Simulation summary

* RbSbF6 in R-3: DFT (LDA) volume 14.6 Å^3/atom
* silicon diselenide (SiSe2) in C2, monoclinic: DFT-r2SCAN calculated E_g^dir 1.982 eV
* Lu2YAlO6 in R32, rhombohedral: DFT-PBEsol volume 13.0 Å^3/atom
* FeIrNi2 in Fm-3m: DFT (LDA) (remark: doubtful: a missing or small moment may come from starting with too little spin, or none) E_f 0.20 eV atom⁻¹
* TiO2 in P3221: DFT-PBE (remark: doubtful) hole eff. mass (directional harmonic avg.) 1.681 m_0; vs measured: TiO2 (anatase, I41/amd): hole mass = 0.8 m_e
* SnAg2BaSe4 in I222, orthorhombic, +3% uniaxial strain along [001]: MACE-MPA-0+D3(BJ) (machine-learned potential) volume 27.5 Å^3/atom; vs measured: unstrained SnAg2BaSe4 (I222): volume = 27.81 Å³/atom (298 K, diffraction)
* AlScLa2S6 in P4/mmm, tetragonal: DFT-PBEsol volume 21.1 Å^3/atom
* W2SnMoSe4Te4 in Cm: DFT-PBE (remark: doubtful: it includes the strain energy of another functional's geometry) E_f -0.13 eV atom⁻¹
* GeSi2O6 in C222, orthorhombic: mBJ calculated E_g^dir 7.299 eV
* Sn3S4Se2 in Cm, monoclinic, -2.25% biaxial strain in the (001) plane: PBE+D3(BJ) hole eff. mass (directional harmonic avg.) 0.653 m_0, strain-induced change in total energy 10.83 meV atom⁻¹, avg. in-plane stress (+ = tension) -3.354 GPa
* ordered Cd0.25Zn0.75Te in Cm, monoclinic, -2.25% biaxial strain in the (001) plane, other dimensions held: GLLB-SC average electron effective mass 0.11 m_0
* Hf2PbBaO6 in P4/mmm, tetragonal, +1.8% shear strain between [100] and [001]: DFT-r2SCAN (remark: doubtful) average electron effective mass 0.82 m_0
* MgMnO2 in R-3m: DFT-PBE (remark: not the ground state) length of lattice vector a 3.085 angstrom, unit cell dimension c 15.17 angstrom, mass density 4.432 g/cm³, mean nearest-neighbor separation 2.163 angstrom
* In2S2Se in Cc, monoclinic, -4.5% biaxial strain in the (001) plane: DFT-PBEsol length of lattice vector a 11.02 angstrom, b-axis lattice constant 6.391 angstrom, unit cell dimension c 7.186 angstrom, mass density 5.638 g/cm³, mean nearest-neighbor separation 2.524 angstrom, shortest S nearest-neighbour distance 2.498 angstrom
* MgLiAg4La2 in P4/mmm, tetragonal: DFT-PBE D(E) averaged from about 0.2 eV below to about 0.2 eV above E_F 0.797 states/eV per atom
* La2MgGe2 in P4/mbm, tetragonal: BLYP volume 27.6 Å^3/atom
* ordered MoS0.5Se1.5 in P-6m2, hexagonal: HSE06@PBE calculated bandgap 0.83 eV
* ordered Si0.875Ge0.125 in P-43m, cubic, -1.2% biaxial strain in the (001) plane: HSE06@PBE calculated E_g^dir 0.861 eV
* SnHfSi2O8 in Immm, orthorhombic: DFT-PBE hole eff. mass (directional harmonic avg.) 1.641 m_0
* ordered GaP0.625As0.375 in Pm, monoclinic, +1% biaxial strain in the (100) plane: DFT-PBE maximum distance from As to its first-shell neighbors 2.496 angstrom, out-of-plane strain ε_⊥ for the (100) orientation -0.495 %
* HgPbSeTe in R3m, rhombohedral, at 1 GPa: PET-OMAD-S (machine-learned potential) volume 27.1 Å^3/atom
* SnC in P63mc: DFT-PBEsol min. optical phonon freq. at Γ (imag. as negative) 75.57 cm^-1
* HfSiGe2 in P3m1, trigonal: MACE-MPA-0 (machine-learned potential) volume 23.9 Å^3/atom
* TiTaO4 in Pmmm, orthorhombic: PET-OMat-S (machine-learned potential) (remark: without LO-TO splitting) highest phonon wavenumber at q = 0 (without LO–TO splitting) 706 cm^-1
* Ag2Ba2CSe in P-6m2, hexagonal, at 0.5 GPa: DFT-PBEsol volume 24.1 Å^3/atom
* AlSc2N3 in I4/mmm, tetragonal: SevenNet-l3i5 (machine-learned potential) volume 10.7 Å^3/atom
* Al3P2As in I-4m2, tetragonal: DFT-PBEsol hole eff. mass (directional harmonic avg.) 0.305 m_0, polycrystalline shear modulus in the Voigt-Reuss-Hill approximation 43.58 GPa, Young's modulus (Voigt–Reuss–Hill average) 111.0 GPa, elastic stiffness coefficient c11 149.0 GPa, elastic stiffness coefficient c12 34.79 GPa
* HfSiC2 in P6_3mc, hexagonal: DFT (LDA) min. optical phonon freq. at Γ (imag. as negative) 46.02 cm^-1
* Nb2BiSbS4 in P-3m1, trigonal: DFT-PBE mass density 6.201 g/cm³, mean nearest-neighbor separation 2.567 angstrom, length of lattice vector a 3.385 angstrom, unit cell dimension c 17.40 angstrom, mean distance d_avg of the 2 nearest atoms from the Sb site 2.766 angstrom
* NiPtGe2 in Pmn2_1, orthorhombic, -1% biaxial strain in the (001) plane: DFT-r2SCAN maximum distance from Ge to its first-shell neighbors 2.622 angstrom, out-of-plane strain ε_⊥ for the (001) orientation 1.281 %
* rutile tungsten dioxide, -3% biaxial strain in the (110) plane: r2SCAN+SOC D(E) averaged from about 0.2 eV below to about 0.2 eV above E_F 0.197 states/eV per atom
* ordered Fe2Ga0.5Al0.5B2 in Cmmm, orthorhombic: MACE-MPA-0 (machine-learned potential) volume 8.8 Å^3/atom